First-principles data

formula; space group; case; functional; total magnetic moment per atom [μB/atom]; measured
cubic HfCo2Sn; Fm-3m; in the TiCo2Sn lattice; rSCAN; 0.50; HfCo2Sn (Fm-3m): net moment 0.502 μB/atom (or 2.15 when corrected for impurity phases, extrapolated to 0 K, by SQUID magnetometry, on an arc-melted, annealed sample)